First-principles data

crystal	symmetry	theory	phonon-corrected volume V at room temperature from the r2SCAN meta-GGA [Å³ per atom]	experimental value
tetragonal O2Zr	-	r²SCAN, at 300 K with vibrations	11.45	volume = 11.16 Å³/atom (diffraction)
Cs2Te	Fm-3m	r²SCAN+rVV10, at 300 K with vibrations	59.23	-